Computed values

[hybrid DFT (HSE06)] Ba8In8O19 in Cm: HSE06 Fermi surface complexity factor for electrons = 1, HSE06 conduction-band effective mass in the light-mass direction = 0.37 m₀, effective mass m* of electrons along the axis of largest mass from the HSE06 hybrid functional = 0.72 m₀, minimum same-k energy spacing from the lowest conduction band to the next near the conduction band minimum in HSE06 = 0.88 eV, assured n-type complexity factor calculated with the HSE06 hybrid functional = 1, assured m*_DOS,e (HSE06) = 0.54 m₀
[r²SCAN+rVV10] BaC2O2N2 (barium cyanate) in R-3c, no. 167: density = 3.82 g/cc, formation energy ΔEcp relative to the most competing phases = -22 meV atom⁻¹, E_coh per atom = 6.11 eV atom⁻¹
[hybrid DFT (HSE06)] LiCaBi in Pnma: calculated minimum direct energy gap = 1.09 eV, calculated band gap including spin-orbit coupling = 0.51 eV
[DFT (r2SCAN)] BaNiZn2 intermetallic in Cmcm, no. 63: volume per atom = 22 Å³/atom
[G0W0@r²SCAN, with the vacuum from r²SCAN] Sr2GeO4 (strontium orthogermanate) in P2_1/c, no. 14, (001) face (remark: about 1.2 eV more on a face of like energy): EA (G0W0, most stable surface) = -0.27 eV, E_vac − E_VBM (G0W0, lowest-energy surface) = 6.23 eV
[DFT (r2SCAN)] Cu12Sb3AsS16 in Amm2, no. 38, (011) face: E_surf = 0.3 J m-2
[the study of adsorption in BEEF-vdW (on RPBE's structures)] SmRhBi intermetallic in Pnma, no. 62, (210) face: Bayesian error estimate σ for the adsorption energy of hydrogen (BEEF-vdW) = 0.07 eV, standard deviation σ_BEEF of the binding energy of adsorbed OOH = 0.40 eV, standard deviation of E_ads(H) − E_ads(OOH) over the BEEF-vdW ensemble = 0.37 eV
[DFT (r2SCAN)] Mg2BN2Br in C2/c, no. 15: formation energy = -1.3 eV atom⁻¹
[DFT (r2SCAN)] PrAu2In in Fm-3m: density = 11.91 g/cc, formation energy ΔEcp relative to the most competing phases = -19 meV atom⁻¹, D(EF) = 0.37 per eV per atom
[DFT (LDA)] TaPdPt2 intermetallic in Pmmn, no. 59: volume per atom = 15 Å³/atom
[r²SCAN+rVV10] Cd2GeSiAs4 in I-4, no. 82: net magnetization = 0.0 μB/atom
[DFT (r2SCAN)] In3AlO6 (indium aluminum oxide) in Ia-3, no. 206, neutral V_O: vacancy-induced change in total magnetic moment = 0.00 μ_B
[DFT (r2SCAN)] PbB2Se4 in I422, no. 97, (100) face: E_surf = 0.2 J m-2
[DFT (r2SCAN)] La16MnPd31B32C16 in I-42m: calculated energy band gap = 0.0 eV
[r²SCANh] Ga16Mo7SeO48 in Fmmm: calculated energy band gap = 1.9 eV
[DFT (r2SCAN)] WC-type tungsten mononitride, (10-10) face: E_surf = 1.5 J m-2
[derived from a search for surface states (r²SCAN)] CaGe(BO3)2 in R-3, no. 148: surface band gap as a percentage of the bulk gap at the semi-local level = 80 %
[DFT (r2SCAN)] Ba2ZrO4 (barium zirconium oxide) in Pbam, no. 55: volume per atom = 17 Å³/atom [observed: Ba2ZrO4 (I4/mmm): volume 17.16 Å³/atom (diffraction)]
[r²SCAN+rVV10] Zr4AlN2 (zirconium aluminum nitride) in Cmcm, no. 63, (110) face: vacuum work function = 3.1 eV
[DFT (r2SCAN)] MgIr2 in P63/mmc, (11-22) surface: vacuum work function = 4.6 eV
[DFT (r2SCAN)] Pd8Si2P in C2/m, no. 12: K0 = 179 GPa
[DFT (r2SCAN)] Fe2Pd5 intermetallic in I4/mmm, no. 139: volume per atom = 14 Å³/atom
[optB86b-vdW] PdTeSe in P-3m1, no. 164: volume per atom = 22 Å³/atom
[DFT (r2SCAN)] LaPd2Ga intermetallic in Pnma, no. 62, (201) face: vacuum work function = 3.5 eV
[r²SCAN (on a learned potential's structures, which DFT didn't relax again where its forces were small, with any size correction from that potential's own relaxations)] Ruddlesden–Popper Sr3Zr2O7 in Cmc2_1, no. 36: diffusion barrier of oxygen vacancies along the easiest route = 0.56 eV
[r²SCAN+rVV10, against HSE06's band edges] BiSbTe3 in R3m, no. 160, C_i: donor ionization energy ΔED from the conduction band edge = 0.40 eV, depth ΔE of the deepest defect level from the closer of Ec and Ev = 0.24 eV
[r²SCAN+rVV10] Cs3Na(O2)4 in I-42m, no. 121: largest local moment = 0.33 μ_B, volume magnetization μ0M = 0.00 T, energy change from FM to the most stable non-FM ordering = -2 meV per magnetic atom
[r²SCAN+rVV10] MgCd3Te4 in P-43m: volume per atom = 34 Å³/atom
[r²SCAN+rVV10] SnSO4 (tin(II) sulfate) in Pnma, no. 62: modulus of rigidity = 16 GPa, E = 42 GPa
[DFT-PBEsol] Co5Ga6 in Immm, (001) surface, no spin: vacuum work function = 4.8 eV
[r²SCAN+rVV10] AlGeTe3 in P-31m: density = 5.37 g/cc, formation energy ΔEcp relative to the most competing phases = -2 meV atom⁻¹, E_coh per atom = 3.36 eV atom⁻¹
[DFT (r2SCAN)] Y2MgIr2 in P4/mbm, neutral Y vacancy: vacancy-induced change in total magnetic moment = 0.00 μ_B